Na2Ag2SeTe (space group P4mm) by DFT-PBEsol → K$_{0}$ 37 GPa
α-Zn$_{3}$V$_{2}$O$_{8}$ by DFT-r2SCAN → length of lattice vector a 6.060 Å, lattice parameter b 11.56 Å, unit-cell edge length c 8.259 Å, mass density 4.889 g/cm^3, average nearest-neighbor distance 1.793 Å, d$_{min}$(O–first shell) 1.703 Å; vs measured: a = 6.114, b = 11.53, c = 8.301 Å (powder X-ray diffraction, on the paper's own axes), density = 5000 kg/m³
InCuO (space group Cmme, No. 67) by DFT (LDA) → length of lattice vector a 5.868 Å, lattice parameter b 8.499 Å, unit-cell edge length c 3.903 Å, mass density 6.633 g/cm^3, average nearest-neighbor distance 1.971 Å
Cr2OTeI2 (space group Pmm2) by r2SCAN+rVV10 → density of states N(E) averaged over approximately E$_{F}$ ± 0.2 eV 0.435 states/eV per atom, DOS spin polarization near E$_{F}$ 84.03 %, largest local spin magnetic moment μ$_{spin}$ 3.504 μB